r2SCAN run on HfNa2Se3 [C2/m, #12] finished: calculated band gap = 1.99 eV
HSE06 run on MgIn2Te2I2 [P3m1] finished: calculated least direct gap = 2.24 eV
r2SCAN+rVV10 run on TlPrHg2Te4 [P3m1] finished: volume = 35.6 Å³/atom
PBE run on NaLiIr2Ga4 [P4/mmm] finished: density = 9.60 g/cm³, energy above competing phases = 93 meV/atom, cohesive energy = 3.80 eV/atom, states at Fermi level = 0.45 per eV per atom
r2SCAN run on As2Mn3Ni3Sb [Imm2, #44] finished: net magnetic moment = 1.34 μB/atom
r2SCAN run on Br2Hg3Te2 [I213, #199] finished: volume = 32.9 Å³/atom; vs experimental value: volume 31.01 Å³/atom (diffraction)
r2SCAN run on O9Rb2Ti4 [P-1, #2], no spin finished: volume = 17.1 Å³/atom
HSE06 run on Hf5N4S4 [P2/m, #10] finished: volume = 16.2 Å³/atom